DFT results

1. Cl6 K3 Sc1 (R3̄, no. 148), neutral antisite Sc on the K sublattice (site 1 of 2), cell size N_atoms = 30: WC total magnetic moment per cell 2 μ_B, max. atomic spin moment ms 0.586 μ_B
2. Ba1 Ge3 Te4 (Pm, no. 6): PBEsol volume per atom 30 A^3/atom
3. AuSn2 (C2/c), (001) surface, 10.7 Å film: vdW-DF2 computed VBM–CBM gap 0.0 eV; vs observed: bulk AuSn2 (Pbca): band gap = 0 eV (a metal, no gap)
4. NaCl-type lithium iodide: MS-PBEl volume per atom 28 A^3/atom; vs observed: volume = 27.00 Å³/atom (diffraction)
5. C4 Hf1 Mo1 Zr2(0 1 0) surface (C2/m, no. 12), film 8.1 angstroms in thickness: HSE12 computed VBM–CBM gap 0.0 eV
6. Al1 Co3 Pt2, (110) film, thickness ≈ 8 Å, indexed as {110} in the underlying tetragonal cell, Mn substituted for the outermost Al: r2SCAN (remark: doubtful) N(E) within ~0.2 eV of EF 0.632 states/eV per atom
7. zirconium oxide (Pnma, no. 62): TASK strong optical absorption onset E_onset at 10 μm⁻¹ 5.955 eV, R at 589 nm 10.32 %, refractive index at a wavelength of 589 nm 1.946, k (589 nm) 0.000, refractive index at a wavelength of 193 nm 2.803, k (193 nm) 0.820; vs observed: ZrO2 (phase not stated): refractive index = 2.05 (at 525 nm, approximate, for 500-550 nm)
8. O5 Sn1 W1 (C2, no. 5), Al at the Sn position, substitution level 1/4: WC total magnetic moment per cell 1 μ_B, max. atomic spin moment ms 0.695 μ_B
9. Rb1 Sb1 Te2 (R3m, no. 160): TASK me* 0.20 m₀
10. K2MnCl4Br2 (I4/mmm): HSE06 computed widest DOS gap near the Fermi level EF 1.227 eV, computed energy gap between occupied and unoccupied states 1.227 eV, max. atomic spin moment ms 3.324 μ_B
11. V4 W1 Zr1 (F4̄3m, no. 216), neutral Zr vacancy defect, 24-atom host supercell, chemical potentials taken from the elemental phases: r2SCAN energy of formation 5.4 eV
12. Ag6 Bi1 La6 Sb5 (P321, no. 150), intermediate pair configuration: r2SCAN defect pairing energy (negative when pairing is favourable) -0.001 eV
13. Ta1 W2 (I4/mmm, no. 139), Mo at the W position, substitution level 1/18: LDA N(E) within ~0.4 eV of EF 0.421 states/eV per atom
14. Al1 As1 Ca1 O1 (P6₃mc, no. 186): HSE06 computed minimum direct band gap 3.188 eV
15. Ge1 Hg1 Sb2 (I4̄2d, no. 122), Si at the Ge position, substitution level 1/10: PET-MAD-S 1.6 (machine-learned potential) energy of substitution 0.1 eV
16. Ir3 Mg1 Zr2 (P4/mmm, no. 123), Ru at the Ir position (next to 6 Ir, 4 Mg and 4 Zr), substitution level 1/12: HSE06 N(E) within ~0.4 eV of EF 0.335 states/eV per atom
17. Ag7 Cu4 Pd1 Ta4 (I4mm, no. 107): MACE-MPA-0 (machine-learned potential) bulk modulus K 123 GPa
18. LaCuO3 (Ama2), Ca substituting for La, 1 in 8: r2SCAN total magnetic moment per cell 1 μ_B, max. atomic spin moment ms 0.406 μ_B
19. Al1 Ir1 Li1 Nb1(1 1 0) surface (F4̄3m, no. 216), film 8.6 angstroms in thickness: vdW-DF3-opt2 WF 3.8 eV
20. Nb2Mo3Se10 (Cm), sheet, 1 layer: rev-vdW-DF2 ionization energy 5.5 eV
21. Fe2 Mn1 Ni3 (Amm2, no. 38): PBEsol magnetic moment per atom 1.5 μB/atom
22. O6 Os2 Sr1(112̄0) surface (P3̄1m, no. 162), film 10.6 angstroms in thickness: PBEsol (remark: doubtful: the cells may differ in a second way, such as a distortion that only some of them made, so their differences needn't come from the stated change) ionization energy 4.8 eV
23. Al1 Au6 Ga1 Sr4 (Fmm2, no. 42): r2SCAN calculated density 8.888 g/cm3, average nearest-neighbour interatomic distance 2.829 Å, unit-cell parameter a 8.152 Å, b lattice parameter 9.250 Å, lattice parameter c 16.14 Å, average nearest-neighbor distance around Ga (CN = 3) 2.593 Å
24. Pd5 Se1(1 0 0) surface (C2/m, no. 12), film 3.8 angstroms in thickness: LDA N(E) within ~0.2 eV of EF 1.485 states/eV per atom